DFT results

| Crystal | Space group | Case | Theory | Remark | Result | experiment |
|---|---|---|---|---|---|---|
| Rb2WClI2Br3 | Fmm2, #42 | -0.5% uniaxial strain along [100] | r²SCAN | - | lattice constant a 10.98 Å; length of lattice vector b 10.95 Å; lattice parameter c 10.48 Å; mass per unit volume 4.662 g/cm3; mean nearest-neighbor separation 2.820 Å; shortest Rb–neighbor distance in the first coordination shell 3.783 Å | - |
| SrEu4Mg | P4/mmm, #123 | - | HSE | - | elastic stiffness constant C13 10.08 GPa; elastic stiffness constant C33 18.42 GPa; elastic stiffness constant C44 14.48 GPa; maximum spin magnetic moment on a single atom 7.292 μ_B; Voigt-Reuss-Hill Poisson ratio ν_VRH 0.223; isotropic aggregate V_P 2.459 km s⁻¹ | - |
| La4ZrN5 | I4/m, #87 | - | WC | - | electronic density of states near the Fermi level (within about 0.2 eV) 0.207 states/eV per atom | - |
| CdGeAl2O5 | P3m1 | - | rev-vdW-DF2 | - | electron effective mass 0.39 mₑ | - |
| PtMn | P4/mmm | +1.5% uniaxial strain along [100] | GGA-PBEsol | - | volume 14.0 Å³/atom | unstrained PtMn (P4/mmm): volume 13.79 Å³/atom (diffraction) |
| La2Fe2SiGe3 | P-1 | - | r²SCAN+rVV10 | doubtful: it includes the strain energy of another functional's geometry | total energy with respect to the Pm-ordered phase 67.66 meV atom⁻¹ | - |
| Ti3O | P-31c, #163 | - | MS-B86bl | - | calculated E_gap 0.00 eV | - |
| V2MoO6 | P-31m, #162 | - | HSE | - | magnetic moment per atom 0.44 Bohr magnetons per atom | - |
| Ca2Sr2SiGe | P-4m2, #115 | at 1.5 GPa | GGA-PBEsol | - | volume 31.6 Å³/atom | - |
| WCo7 | Fm-3m, #225 | +1% biaxial strain in the (001) plane | v2-sregTM | - | magnetic moment per atom 1.04 Bohr magnetons per atom | - |
| V2Pd2GeSi | Pmc21 | - | HSEsol | - | electronic density of states near the Fermi level (within about 0.4 eV) 0.404 states/eV per atom; spin polarisation near the Fermi level -7.23 %; maximum spin magnetic moment on a single atom 2.068 μ_B | - |
| TaZrSe2 | P6_3/mmc, #194 | - | r²SCAN | - | heat of formation -0.61 eV per atom | - |
| AlAg3 | Pm-3m, #221 | - | r²SCAN | - | mass per unit volume 8.740 g/cm3; mean nearest-neighbor separation 2.866 Å; lattice constant a 4.054 Å; average Al-site bond length (12 nearest neighbors) 2.866 Å | AlAg3 (Mn type (cP20), P4332): density 8.7 g/cm³ |
| SiGe4 | R-3m | - | r²SCAN | - | calculated E_g (direct) 0.525 eV | Si0.2Ge0.8 (hexagonal (lonsdaleite, 2H) random alloy, P63/mmc): band gap 0.57 eV (nanostructure, 4 K, photoluminescence) |
| PbHgS2 | P3m1, #156 | at 2 GPa | r²SCAN | - | harmonic mean of the directional hole effective masses 0.655 mₑ | - |
| Ca3In2O6 | I4/mmm | - | LDA | - | volume 14.0 Å³/atom | - |